First-principles data

crystal	space group	functional	result	experiment
BaMn2As2	I4/mmm	BLYP	lattice constant a 4.185 Å; lattice constant c 13.716 Å	a = 4.169, c = 13.473 Å (tetragonal ThCr2Si2-type, single crystal, 293 K, single-crystal x-ray diffraction)
m-LaVO4	-	vdW-DF2	lattice constant a 6.910 Å; lattice constant b 7.445 Å; lattice constant c 8.603 Å; cell angle β 126.00 degrees	b = 7.283 Å (powder XRD at ambient pressure, on the paper's own axes)
α-LiZnPO4	-	B3LYP	lattice constant a 17.442 Å; lattice constant b 9.841 Å; lattice constant c 17.307 Å; cell angle β 111.07 degrees	-
RbY(TeO3)2	Pnma	HSE06	lattice constant a 13.963 Å; lattice constant b 6.025 Å; lattice constant c 9.014 Å	a = 13.728, b = 6.041, c = 8.632 Å (298 K, diffraction, on the paper's own axes)